Q: What does HISS give for copper indium ditelluride in I$\bar{4}$2d (uniaxial strain ∥ [100]: -1%)?
A: The calculated E$_g$ is 1.45 eV.
In experiments on unstrained CuInTe2 (I-42d), the band gap is 1.06 eV.

Q: What does HSE06 give for ordered Ta$_{0.5}$Nb$_{0.5}$Sb in Pmm2?
A: The average DOS within approximately ±0.2 eV of the Fermi level is 0.167 states/eV per atom.

Task: estimate the MACE-MPA-0 (machine-learned potential) result for InAl$_2$GaBAs$_5$ in Cm (+1% (001) biaxial strain).
Answer: E$_{strain}$ 1.347 meV atom⁻¹ and average in-plane stress (tensile positive) 0.950 GPa

Q: What does PBEsol give for CsKWO2F4 in Cm (+1.5% biaxial strain in the (001) plane)?
A: The E$_{strain}$ is 0.875 meV atom⁻¹ and the average in-plane stress (tensile positive) is 0.526 GPa.